PBE run on wurtzite copper(I) chloride (space group P63mc, no. 186) finished: mass per unit volume = 4.110 g/cc, nearest-neighbor distance averaged over all atoms = 2.334 Å, a = 3.821 Å, unit cell dimension c = 6.326 Å, average Cl-site bond length (4 nearest neighbors) = 2.351 Å [lab value: a = 3.91, c = 6.42 Å (high-temperature form, above 412 C); CuCl (nantokite, F-43m): density 4.14 g/cm³ (measured specific gravity)]
MACE-MPA-0 (machine-learned potential) run on C2HfSi2Sn (space group P3m1, no. 156) (remark: without LO-TO splitting) finished: maximum zone-center phonon frequency (no LO-TO splitting) = 742 cm-1
Stillinger-Weber (force field) run on CdZnSSe (space group P3m1), +3.6% uniaxial strain along [0001], other dimensions held finished: min. optical phonon freq. at Γ (imag. as negative) = 92.08 cm-1
r2SCAN run on ordered Sn0.25Ge0.25Si0.5O2 (space group P1, no. 1), under biaxial strain of -2.4% in the (001) plane finished: theoretical E_g (direct) = 3.761 eV
LDA run on sulvanite-type copper tantalum sulfide (space group P-43m, no. 215) finished: reciprocal of the direction-averaged inverse hole effective mass = 0.711 m_0
PBEsol run on anatase titanium dioxide (space group I41/amd, no. 141), under biaxial strain of -1% in the (110) plane (remark: without LO-TO splitting) finished: maximum zone-center phonon frequency (no LO-TO splitting) = 628 cm-1 [lab value: unstrained TiO2 (anatase, I41/amd): highest zone-centre phonon 639 cm⁻¹ (powder, Raman)]
PBE0 run on ordered Sn0.5Ge0.5Bi2S4 (space group C2/m, no. 12) finished: theoretical energy band gap = 1.66 eV
r2SCAN run on ordered RuGe0.25Si0.75 (space group R3, no. 146), under biaxial strain of -3% in the (0001) plane finished: volume per atom = 12.8 Å^3/atom
RPBE run on cubic cadmium fluoride finished: theoretical E_g (direct) = 3.504 eV [lab value: smallest direct gap 8.4 eV]
PBE+D3(BJ) run on WMoSe2Te2 (space group P-6m2) finished: volume per atom = 21.8 Å^3/atom
SevenNet-0 (machine-learned potential) run on CoCrO4Pt2 (space group C2/m, no. 12), +1.5% biaxial strain parallel to (001), zero out-of-plane strain (remark: doubtful: it relaxed to a cell whose proportions differ from the given one's by over 8%) finished: E_strain = 7.294 meV per atom, ⟨σ_∥⟩ (tension positive) = 6.421 GPa
r²SCAN+D3(BJ) run on MoNbReS8W (space group Pmm2, no. 25), under biaxial strain of +1% in the (010) plane finished: maximum first-shell bond length around tungsten = 2.420 Å, perpendicular strain ε_⊥ along the (010) normal = -0.120 %